Simulation summary

formula	space group	observed	functional	volume [Å³ per atom]
Ca2GaBr	P21/m	-	r2SCAN+rVV10	26.9
La5Mg4Sn	P4/mmm	-	r²SCAN	31.5
InGaSe3	Cmc21	-	r2SCAN+rVV10	25.6
MnPd3Au2	Cmmm	-	r²SCAN	15.8
CoAuSb6	C2/m	-	r2SCAN+rVV10	25.8
CaBiVO5	Pbca	volume 14.78 Å³/atom (diffraction)	r²SCAN	14.8
K3MnZr2S6	C2/m	-	r²SCAN	22.8
Nd2SnS5	Pbam	volume 21.40 Å³/atom (293 K, diffraction)	r²SCAN	22.1
NiAuF5	C2/c	-	r2SCAN+U	13.0
Ti5VGa2	P-4m2	-	r²SCAN	15.9
Na4WO5	P-1	-	r²SCAN	11.8
U2Pd2In	P4/mbm	-	r²SCAN	22.8
Fe2PdSe4	C2/m	-	r²SCAN	19.1
Zr6Au16Al7	Fm-3m	-	r²SCAN	17.7
ThMgIr4	F-43m	-	r²SCAN	17.8
WO(PO4)	C2/c	WO(PO4) (Pna21): volume 13.67 Å³/atom (diffraction)	r2SCAN+U	12.3
Ta3Pt4	I4/mmm	-	r²SCAN	16.5
Y5Al2Bi	I4/mcm	-	r²SCAN	27.7
Rb3TaTeSe3	R3m	-	r2SCAN+rVV10	36.4
Ba4AlIr2O10	Cmc21	-	r²SCAN	14.6
HfPt5As	P4/mmm	-	r²SCAN	16.5
FrHgAs	P63/mmc	-	r2SCAN+rVV10	35.4
Ba2SrBi2	P-3m1	-	r2SCAN+rVV10	44.2
Mn2Pd5In	Pbam	-	r²SCAN	15.5
Ti5Si2Sb2	Cmce	-	r²SCAN	17.5
Sc4PN2	Cmcm	-	r²SCAN	14.5
Rb2USnSe4	P2/m	-	r2SCAN+rVV10	31.6
In2GaBr3	Immm	-	r2SCAN+rVV10	33.3
Ba4AsPCl2	P2/m	-	r2SCAN+rVV10	35.3
Ti5Ta2Nb4	C2/m	-	r²SCAN	17.7
GdNb2N4	Cmcm	-	r²SCAN	11.9
Y3TcO7	C2221	-	r²SCAN	13.1